Calculations on Y2NS in R3m with PET-OMat-S (machine-learned potential) yield a single-crystal elastic constant C44 of 70.73 GPa, a VRH Poisson's ratio of 0.234, a longitudinal acoustic velocity (polycrystalline average) of 6.236 km s⁻¹, a transverse acoustic velocity v_T in polycrystalline form of 3.677 km s⁻¹ and an elastic Debye temperature θ_D of 462.8 K.

Measurements on Pd (Fm-3m) find a volume of 14.71 Å³/atom (diffraction). Calculations on hcp palladium in P63/mmc with PBEsol yield a V/N of 14.7 A^3/atom.

Calculations on IrGaO4 in I41md with PBEsol (remark: without LO-TO splitting) yield a highest optical phonon frequency at Γ of 747 cm-1.

Calculations on BaAgP in P63/mmc with revTPSS yield a computed E_gap of 0.20 eV.

In experiments on unstrained Pt (Fm-3m), the volume is 15.08 Å³/atom (diffraction). With HSE06, we obtain for face-centered cubic platinum (uniaxial strain ε = +2% along [001]) a V/N of 15.2 A^3/atom.

With PET-OMat-S (machine-learned potential), we obtain for Rh4Ni in C2/m a maximum zone-centre vibrational frequency of the computational cell of 253.4 cm-1.

Calculations on InGa5As6 in P3m1 with r2SCAN (remark: without LO-TO splitting) yield a highest optical phonon frequency at Γ of 278 cm-1.

Calculations on CdAlCl4 in P-1 with r²SCAN+D3(BJ) yield a ΔE_f of -1.57 eV per atom.

With PBEsol, we obtain for MoP2 in Cmc21 (+4.5% shear strain between [001] and [010]) a DOS within ~0.2 eV of E_F of 0.170 states/eV per atom, a directionally averaged bare plasma frequency of 2.076 eV, an orientation-averaged ρλ product of 45.98 10⁻¹⁶ Ω m², an E(ε) − E(0) of 14.39 meV per atom and a shearing stress (τ) of 7.100 GPa.

Measurements on Ca (Fm-3m) find a volume of 43.63 Å³/atom (299 K, diffraction). Calculations on hcp calcium with r2SCAN yield a V/N of 43.5 A^3/atom.

With QSGW, we obtain for Zn5CdO6 in R32 a computed E_gap of 3.34 eV.

Calculations on ScTiCu in P4/nmm with HISS yield a V/N of 17.5 A^3/atom.

As measured, ZnS (P63mc) has a volume of 19.81 Å³/atom (diffraction). With r2SCAN, we obtain for wurtzite zinc sulphide a V/N of 19.6 A^3/atom.

With PET-OMat-S (machine-learned potential), we obtain for NbW2AlN4 in P3m1 (remark: doubtful: the cell is unstable against strain in DFT) a Voigt–Reuss–Hill shear modulus of 34.38 GPa, an E_VRH of 98.37 GPa, a single-crystal elastic constant C11 of 285.2 GPa, a single-crystal elastic constant C12 of 187.4 GPa, a single-crystal elastic constant C13 of 185.2 GPa and a single-crystal elastic constant C33 of 512.4 GPa.

With PET-MAD-S 1.6 (machine-learned potential), we obtain for La3SbBiAs in C2/c (at 1 GPa) (remark: without LO-TO splitting) a highest optical phonon frequency at Γ of 143 cm-1.

With MACE-MPA-0 (machine-learned potential), we obtain for V2Sn in I4/mmm (remark: without LO-TO splitting) a highest optical phonon frequency at Γ of 244 cm-1.

Calculations on TaW7 in P4/mmm with LDA (remark: doubtful: it includes the strain energy of another functional's geometry) yield a ΔE_f of -0.04 eV per atom.

With PBEsol, we obtain for YScRuAg in P4mm a DOS within ~0.2 eV of E_F of 0.603 states/eV per atom, a mean Fermi velocity ⟨v_F⟩ of 4.429 10⁵ m/s, a Voigt–Reuss–Hill shear modulus of 40.89 GPa, an E_VRH of 108.2 GPa, a single-crystal elastic constant C11 of 180.9 GPa and a single-crystal elastic constant C12 of 60.48 GPa.

When TiCo2Sn (Fm-3m) is measured, the volume is 13.96 Å³/atom (diffraction). With MS1, we obtain for L21 TiCo2Sn a V/N of 13.9 A^3/atom.

With BEEF-vdW, we obtain for Mg2ScSn in P4/mmm an elastic Debye temperature θ_D of 376.5 K.

With r2SCAN, we obtain for D022 VPt3 (+1.5% strain along the [110] axis, no transverse cell relaxation) an average nearest-neighbor distance of 2.730 Å, a shortest bond length from V to its first coordination sphere of 2.730 Å and a maximum first-shell bond length around vanadium of 2.773 Å.

Calculations on Li2HgSiSe2Te2 in Fmm2 (applied [010]–[100] shear of +1.2%) with r2SCAN yield an E(ε) − E(0) of 0.108 meV per atom and a shearing stress (τ) of 0.109 GPa.

Calculations on Ga2BiAsO8 in Cmmm (at the lattice parameters of Ga2BiSbO8) with SevenNet-0 (machine-learned potential) (remark: without LO-TO splitting) yield a highest optical phonon frequency at Γ of 647 cm-1.

Calculations on Gd2AsN in P4/mmm with WC yield a magnetic moment of 3.49 μB per atom.